First-principles data

* H₂SnWO₆ (No. 148): PBEsol atomic volume 8.9 Å^3/atom
* Nd₃Mn₆Al₂ (No. 121): PBE atomic volume 19.0 Å^3/atom
* Ta3Nb4N7 (C2/m), at 3 GPa: PET-OMAD-S (machine-learned potential) atomic volume 10.4 Å^3/atom
* Si5C2Ge3 (I-4m2), +2% biaxial strain in the (001) plane: PBEsol atomic volume 16.5 Å^3/atom
* CuPt-ordered InP₀.₅As₀.₅ (No. 160): PW91 atomic volume 27.8 Å^3/atom
* CaSrSn₂O₆ (No. 123): PBE atomic volume 13.7 Å^3/atom
* Ag₃Pt (No. 221): AM05 atomic volume 16.2 Å^3/atom
* D022 VPt₃, -1% [110] uniaxial strain: PBEsol atomic volume 14.4 Å^3/atom; vs experimental value: unstrained VPt3 (I4/mmm): volume = 14.36 Å³/atom (diffraction)